Simulation summary

- ordered Sn₀.₅Ge₀.₅ (P3m1, No. 156), pressure: 4.5 GPa: LDA average volume per atom 25.5 Å³/atom
- ScIn2N3 (Imm2): GGA-PBEsol polycrystalline transverse sound velocity 2.800 km s⁻¹, θD from the mean sound velocity 380.4 K
- LaYMn2Co2Sb4 (C222): PBEsol+DMFT largest long-lived d-shell local moment in the paramagnetic state 2.770 μ_B, highest instantaneous on-site magnetic moment of the d electrons 3.085 μ_B
- Zr3C (R-3c): MACE-MPA-0 (machine-learned potential) average volume per atom 18.9 Å³/atom
- ordered GaP₀.₅As₀.₅ (P3m1, No. 156), +1% equibiaxial strain in (0001): GGA-PBEsol strain energy 2.014 meV/atom, mean biaxial stress (tension positive) 1.754 GPa
- ordered Mg₀.₅Zn₀.₅S₀.₅Se₀.₅ (P4̄m2, No. 115), +1% equibiaxial strain in (001): r²SCAN average volume per atom 22.9 Å³/atom
- silver thiophosphate (Pmn2₁, No. 31): HSE calculated band gap 2.21 eV [lab value: optical gap 2.43 eV (at room temperature, by diffuse reflectance)]
- TaAgAl (I4mm, No. 107): PET-OMat-S (machine-learned potential) (remark: without LO-TO splitting) highest-frequency Γ mode without LO–TO splitting 300 1/cm
- BaPb₂V₆O₁₈ (C2, No. 5): HSE calculated minimum direct band gap 4.160 eV
- monoclinic gallium(III) sulfide (Cc, No. 9): r2SCAN+D3(BJ)-ATM static relative permittivity 9.4 [lab value: Ga2S3 (γ, F-43m): static permittivity 7.5 (298 K, infrared reflectivity)]
- GaAl₂B₂P₅ (R3m, No. 160), constrained to the GaAl₂B₂As₅ lattice: GGA-PBEsol (remark: without LO-TO splitting) highest-frequency Γ mode without LO–TO splitting 681 1/cm
- NaAsS₂ (R3̄m, No. 166): LDA calculated minimum direct band gap 1.617 eV [lab value: NaAsS2 (P21/c): band gap 2.23 eV]
- monoclinic wolframite scandium niobate, uniaxial strain ε = +2% along [001]: GGA-PBEsol average volume per atom 11.6 Å³/atom
- NbPd₂ (Immm, No. 71): HSE03 lowest zone-centre optic mode frequency (negative when imaginary) 134.7 1/cm
- Mg4ZrSnO8 (P2/m): r²SCAN E_f -2.83 eV per atom
- SrMgZrPt₂ (I4̄m2, No. 119): PET-OMat-S (machine-learned potential) elastic tensor component C44 26.18 GPa, ν_VRH 0.343, aggregate compressional wave velocity VP 3.804 km s⁻¹, polycrystalline transverse sound velocity 1.859 km s⁻¹, θD from the mean sound velocity 218.7 K
- Hf₂Ta₃VC₆ (P3m1, No. 156): BLYP calculated band gap 0.00 eV
- BaSrZnGa (R3m, No. 160): GGA-PBEsol average volume per atom 35.2 Å³/atom
- In4Ga3Sb3As4 (R3m): PET-OMat-S (machine-learned potential) average volume per atom 29.9 Å³/atom
- Ca₄Sn₃As₅ (Cm, No. 8): GGA-PBEsol average volume per atom 23.7 Å³/atom
- TaWMo₃ (I4mm, No. 107): LAK E_f -0.12 eV per atom
- ordered GaP₀.₅Sb₀.₅ (Cm, No. 8): r²SCAN crystallographic density Dx 5.012 g cm⁻³, nearest-neighbor distance averaged over all atoms 2.436 Å, unit-cell parameter a 13.53 Å, lattice parameter b 4.091 Å, c-axis length 7.104 Å, β (conventional cell) 100.0 deg
- ordered AlP₀.₇₅Sb₀.₂₅ (Amm2, No. 38): B1WC calculated band gap 1.10 eV
- La₃NiAg₂ (P4/mmm, No. 123): HSE calculated band gap 0.00 eV